DFT (LDA) run on rock-salt InSe(001) surface, thickness t = 17.4 Å finished: E_vac − E_F = 4.55 eV [experimental value: InSe (R3m): work function = 4.5 eV ((001) face, XPS secondary-electron cutoff)]
DFT-r2SCAN run on Pd₅AuAl₆(001) surface (P2/m, #10), thickness t = 6.5 Å finished: E_vac − E_F = 4.73 eV
DFT (LDA) run on RhMnSe4 (P2/m), sheet, 1 layer finished: E_vac − E_F = 5.54 eV
DFT-PBEsol run on Zr3Fe2Cu (P4/mmm), (110) surface, 8.8 Å film finished: E_vac − E_F = 4.03 eV
DFT-PBEsol run on HfTa₅Mn₆(010) surface (Cmmm, #65), thickness t = 19.4 Å finished: E_vac − E_F = 4.83 eV
DFT-HSE06 run on NbRh8 (I4/mmm), (001) surface, 3.8 Å film finished: E_vac − E_F = 4.88 eV
DFT-PBEsol run on BaZnGe, (11-20) film, thickness ≈ 9 Å, La substituted for the outermost Ba finished: E_vac − E_F = 3.47 eV
DFT-r2SCAN run on NiPtO₃(112̄0) surface (R3̄, #148), thickness t = 5.1 Å (remark: not the ground state) finished: E_vac − E_F = 6.77 eV